With PBEsol, we obtain for C54 TiSi2 an atomic volume of 13.8 Å³/atom. When it is measured, the volume is 14.14 Å³/atom (diffraction). With PBE+D4, we obtain for tolbachite (CuCl2) an atomic volume of 21.6 Å³/atom. Experiment gives it a volume of 21.92 Å³/atom (diffraction).